DFT (PBE) gives Hg2AuBi (space group F-43m) a calculated band gap of 0.00 eV.
DFT (PBE) gives YSc₃Al₂N₆ (space group P3m1) (P3m1 order with 8% unlike pairs) (remark: doubtful: the gap is so narrow that the bands may be crossed or inverted) a calculated band gap of 0.12 eV.
RPBE gives BaTaO3 (space group Pm-3m) a mean atomic volume of 14.4 A^3/atom.
PBE+D3(BJ) predicts that W3ReS4Te4 (space group Pm) has an average DOS within approximately ±0.4 eV of the Fermi level of 0.364 states/eV per atom.
rSCAN gives Ge3Si (space group P3m1) (remark: without LO-TO splitting) a highest phonon wavenumber at q = 0 (without LO–TO splitting) of 401 cm^-1.
r2SCAN meta-GGA predicts that HfGe2Si3N8 (space group C2) (-2% biaxial strain in the (001) plane) has a first-shell Si bond distance (max.) of 1.801 angstrom and an ε⊥ (normal to the (001) plane) of 0.977 %.
rev-vdW-DF2 gives CuBiTeCl₂ (space group Cmcm) a directionally averaged hole effective mass (harmonic mean) of 1.138 m_e.
PET-OMAD-S+D3(BJ) (machine-learned potential) predicts that CsKPtF6 (space group F-43m) has a lowest zone-center optical phonon frequency (negative if imaginary) of 54.45 cm^-1.
DFT (PBE) predicts that molybdenum phosphide (space group P-6m2) (remark: without LO-TO splitting) has a highest phonon wavenumber at q = 0 (without LO–TO splitting) of 401 cm^-1. In the lab, it shows a highest zone-centre phonon of 409 cm⁻¹ (single crystal, Raman at room temperature).
DFT (PBE) predicts that GaAl₃B₂N₆ (space group Cm) has a calculated smallest valence-to-conduction band gap at the same k-point of 2.101 eV.
DFT (PBEsol) predicts that LiC (space group Immm) (-1.2% biaxial strain in the (001) plane) has a strain-induced change in total energy of 1.541 meV atom⁻¹ and an average in-plane stress (tensile positive) of -1.593 GPa.
PET-MAD-S 1.6 (machine-learned potential) predicts that SrCdF₄ (space group R-3m) has a formation energy from the elements of -3.38 eV per atom.